Simulation summary

We ran HSE06 hybrid DFT on SrCaSi (Pnma) and found that its calculated minimum direct band gap is 0.86 eV.
We ran HSEsol on spinel S4Sc2Zn and found that its calculated minimum direct band gap is 1.43 eV, its calculated density is 3.34 g/cm³ and its energy relative to the most stable decomposition products is 2 meV per atom. As measured, it has a band gap of 2.07 eV (powder, diffuse reflectance).
When defect chalcopyrite Ga2HgS4 (#82) is calculated with HSE06 hybrid DFT, the calculated minimum direct band gap is 2.66 eV and the calculated E_gap with SO coupling is 2.63 eV. In the lab, it shows a smallest direct gap of 2.85 eV (single crystal, 300 K, approximate, onset of direct transitions, Schottky barrier photosensitivity spectrum) and a band gap of 2.84 eV (single crystal, photoelectric measurements).
When Na5TaO5 (C2/c) is calculated with HSE06 hybrid DFT, the calculated minimum direct band gap is 4.12 eV.
We ran HSE06 hybrid DFT on Sc2SnTe4 (C2/m) and found that its calculated minimum direct band gap is 1.38 eV.
When beta-GeSe2 is calculated with HSE06 hybrid DFT, the calculated minimum direct band gap is 2.44 eV. When GeSe2 (P21/c) is measured, the band gap is 2.5 eV (crystalline).
We ran HSEsol on Ga4HgSb4Te (#160) and found that its calculated minimum direct band gap is 0.60 eV, its calculated E_gap with SO coupling is 0.32 eV, its calculated density is 6.24 g/cm³ and its energy relative to the most stable decomposition products is 6 meV per atom.
We ran r2SCAN meta-GGA on double perovskite La2NiO6Os and found that its calculated minimum direct band gap is 0.55 eV and its calculated E_gap with SO coupling is 0.37 eV.
When Mg3HgTe4 (magnesium mercury telluride) (#215) is calculated with HSE06 hybrid DFT, the calculated minimum direct band gap is 1.97 eV, the calculated E_gap with SO coupling is 1.68 eV, the calculated density is 4.77 g/cm³ and the energy relative to the most stable decomposition products is 8 meV per atom.
When O8Rb3Ta (#121) is calculated with HSE06 hybrid DFT, the calculated minimum direct band gap is 5.53 eV, the calculated E_gap with SO coupling is 5.37 eV, the calculated density is 4.51 g/cm³ and the energy relative to the most stable decomposition products is 110 meV per atom.
When AsLa3S6 (#36) is calculated with HSE06 hybrid DFT, the calculated minimum direct band gap is 2.79 eV.
When Ag2HgSiSe2S2 (P1) is calculated with HSE06 hybrid DFT, the calculated minimum direct band gap is 2.03 eV.
When Li2S3Si (#36) is calculated with HSE06 hybrid DFT, the calculated minimum direct band gap is 4.35 eV.
We ran HSE06 hybrid DFT on ZrSnO4 (zirconium tin oxide) (#65) and found that its calculated minimum direct band gap is 3.89 eV.
We ran HSE06 hybrid DFT on Sr5V3O13 (strontium vanadium oxide) (#176) and found that its calculated minimum direct band gap is 3.49 eV.
When GeIn2N4Zn (#31) is calculated with HSE06 hybrid DFT, the calculated minimum direct band gap is 1.71 eV.